{"formula": "Ge4SeTe3", "sg": "Cm", "xc": "SG4", "cell volume per atom [Å³ per atom]": 24.5}
{"formula": "Ca3GeO", "sg": "Imma", "case": "+1.5% [010] uniaxial strain", "experiment": "unstrained Ca3GeO (Pm-3m): volume = 21.14 Å³/atom (diffraction)", "xc": "MACE-MPA-0 (machine-learned potential)", "cell volume per atom [Å³ per atom]": 21.9}
{"formula": "CdZn4S3Se2", "sg": "I-4m2", "xc": "PET-MAD-S 1.6 (machine-learned potential)", "cell volume per atom [Å³ per atom]": 21.8}
{"formula": "RuB", "sg": "P-6m2", "xc": "OFR2", "cell volume per atom [Å³ per atom]": 10.0}
{"formula": "phosphorus(III) fluoride (PF3)", "sg": "Ama2", "case": "ε_biax = +0.75% in the (100) plane", "xc": "HSE06+D3", "cell volume per atom [Å³ per atom]": 18.4}
{"formula": "niobium hemicarbide (Nb2C)", "sg": "P-3m1", "xc": "TM", "cell volume per atom [Å³ per atom]": 14.0}
{"formula": "CaY3Al8", "sg": "R3m", "case": "ε_biax = -1% in the (0001) plane", "xc": "DFT-PBEsol", "cell volume per atom [Å³ per atom]": 19.7}
{"formula": "Ag3AsSSe3", "sg": "Cm", "xc": "DFT-PBEsol", "cell volume per atom [Å³ per atom]": 23.7}
{"formula": "hexagonal perovskite barium nickel trioxide", "experiment": "volume = 13.20 Å³/atom (diffraction)", "xc": "PET-OMAD-S+D3(BJ) (machine-learned potential)", "cell volume per atom [Å³ per atom]": 12.6}
{"formula": "YCuAlGa", "sg": "Cmc2_1", "xc": "DFT-r2SCAN", "cell volume per atom [Å³ per atom]": 17.7}
{"formula": "TiCo7", "sg": "P-6m2", "xc": "DFT-r2SCAN", "remark": "doubtful", "cell volume per atom [Å³ per atom]": 11.1}
{"formula": "Sc3RuCoGa4", "sg": "P-6", "case": "-2.4% biaxial strain in the (0001) plane", "xc": "DFT-PBEsol", "cell volume per atom [Å³ per atom]": 15.7}
{"formula": "TiFe4Ir", "sg": "F-43m", "case": "parallel spin configuration", "xc": "DFT-PBEsol", "cell volume per atom [Å³ per atom]": 11.9}
{"formula": "K2Cu2STe", "sg": "Amm2", "xc": "DFT (LDA)", "cell volume per atom [Å³ per atom]": 28.6}
{"formula": "HfZr4Zn5", "sg": "P4/mmm", "case": "-1.6% uniaxial strain along [100]", "xc": "DFT-PBEsol", "cell volume per atom [Å³ per atom]": 17.7}
{"formula": "Mg2Hg2SSe3", "sg": "P3m1", "xc": "DFT (LDA)", "cell volume per atom [Å³ per atom]": 25.8}